TiSnNbS6 (P3m1), ε_[11-20] = -1%, uniaxial by PBE+D3(BJ) => average lateral strain 0.209 %
NaSn2As2 (R-3m), under 1 GPa by PBEsol => volume 24.8 Å³/atom; vs experiment: NaSn2As2 (R-3m) at ambient pressure: volume 25.55 Å³/atom (diffraction)
Cr2HF (P-4m2), at 6 GPa by PBEsol (remark: not the ground state) => density of states within about 0.2 eV of the Fermi energy 1.157 states/eV per atom, spin polarisation in the vicinity of the Fermi level 40.08 %, largest local magnetic moment (spin contribution) 1.645 μ_B
AgCrHfS4 (P2/m) by PBEsol => unit-cell parameter a 6.006 Å, lattice parameter b 3.538 Å, length of lattice vector c 6.354 Å, ρ 5.741 g/cm^3, ⟨d_NN⟩ 2.456 Å, interaxial angle β in the conventional cell 91.15 °
cubic AlAs, (001)-plane biaxial strain: +1.5%, cell clamped out of plane by PBE+D3(BJ) => strain energy 5.084 meV atom⁻¹, average of the two in-plane principal stresses (tension taken as positive) 2.317 GPa
Lu3Ni11B4 (P6/mmm) by PBE => largest local magnetic moment (spin contribution) 0.000 μ_B
Ti2MoWCN (Imm2), +1.5% biaxial strain in the (001) plane by LDA (VWN) => calculated energy gap 0.00 eV
FeSi-type OsSi by PET-OMat-S (machine-learned potential) => volume 13.8 Å³/atom; vs experiment: volume 13.22 Å³/atom (diffraction)
Ir2Al9 (P21/c) by PBE => unit-cell parameter a 6.395 Å, lattice parameter b 6.472 Å, length of lattice vector c 8.764 Å, ρ 5.766 g/cm^3, ⟨d_NN⟩ 2.539 Å, interaxial angle β in the conventional cell 94.99 °; vs experiment: a = 6.378 Å (X-ray diffraction, on the paper's own axes)
CoC2N2S2, 2D sheet, uniaxially strained in-plane by +1.5%, normal to a shortest lattice vector by MACE-MPA-0 (machine-learned potential) => strain energy 1.954 meV atom⁻¹, uniaxial membrane stress (negative in compression) 1.624 N/m
Sc2Ge2S5 (P-3m1) by LDA (remark: doubtful: it includes the strain energy of another functional's geometry) => ΔE_f -1.25 eV per atom
SnMnFe3O7 (P63) by PBE+U => largest local magnetic moment (spin contribution) 3.730 μ_B
Ga2AlN3 (P3m1) by PBEsol => m_h* (harmonic average over directions) 0.458 mₑ
InFe3O6 (C2/m) by r2SCAN => largest local magnetic moment (spin contribution) 4.080 μ_B
Sr2BiTaO6 (Amm2) by PBEsol => ΔE_f -2.46 eV per atom
BeGeP2 (R3m) by LDA => ρ 3.517 g/cm^3, ⟨d_NN⟩ 2.181 Å, unit-cell parameter a 3.641 Å, length of lattice vector c 17.72 Å, mean distance d_avg of the 4 nearest atoms from the P site 2.239 Å
SrSc2ZrO6 (R32) by MACE-MPA-0 (machine-learned potential) (remark: without LO-TO splitting) => highest-frequency Γ mode without LO–TO splitting 705 cm⁻¹
w-BN, ε_[0001] = +1.5%, uniaxial by LDA => frequency of the lowest Γ-point optical mode (negative values denote imaginary frequencies) 474.7 cm⁻¹, ε_∞ (isotropic average) 4.601; vs experiment: unstrained BN (zincblende, F-43m): electronic permittivity 4.46 (300 K)
CrW2CN2 (Imm2) by PBEsol (remark: not the ground state) => ρ 13.13 g/cm^3, ⟨d_NN⟩ 2.069 Å, unit-cell parameter a 2.966 Å, lattice parameter b 4.206 Å, length of lattice vector c 9.321 Å, mean distance d_avg of the 6 nearest atoms from the W site 2.173 Å
Ni2ZnGe (Fm-3m) by r2SCAN => volume 11.8 Å³/atom
MgCd2Se3 (P21), -0.5% uniaxial strain along [010] by mBJ => calculated min. direct gap 2.511 eV
TaRu2 (Fd-3m) by PBEsol => density of states within about 0.2 eV of the Fermi energy 1.225 states/eV per atom
MnFeNi6 (Cmmm), (001) plane strained biaxially by +3% by MEAM (force field) => strain energy 13.52 meV atom⁻¹, average of the two in-plane principal stresses (tension taken as positive) 6.211 GPa
MgMn4S6 (R-3) by PET-OMat-S (machine-learned potential) => volume 17.8 Å³/atom
MgSn3 (Cmmm) by revTPSS (remark: doubtful: the k-mesh, or the interpolation on it, may be too coarse) => density of states within about 0.2 eV of the Fermi energy 0.504 states/eV per atom, Fermi-surface average of v_F 9.150 10⁵ m/s
MoWSSe3 (P3m1), +1.5% uniaxial strain along [0001] by LDA => m_h* (harmonic average over directions) 0.981 mₑ
Mn6Ni16P7 (Fm-3m) by PBE => magnetic moment per atom 0.83 μB/atom
Al4C2Ge (R3m) by PBE => unit-cell parameter a 3.230 Å, length of lattice vector c 33.92 Å, ρ 3.325 g/cm^3, ⟨d_NN⟩ 2.139 Å, d_min(Ge–first shell) 2.576 Å, first-shell Ge bond distance (max.) 2.576 Å
NaLiFe2Bi2 (P4mm) by MS2 => density of states within about 0.2 eV of the Fermi energy 0.379 states/eV per atom, largest local magnetic moment (spin contribution) 2.156 μ_B
YGaAlN3 (Imm2), at the lattice parameters of InGaAlN3 by PBE => calculated energy gap 1.43 eV
SnSSe, 2D sheet by SCAN (remark: doubtful) => ionization energy 6.71 eV
WTeSe6, 2D sheet by PBE (remark: doubtful) => vacuum work function 5.27 eV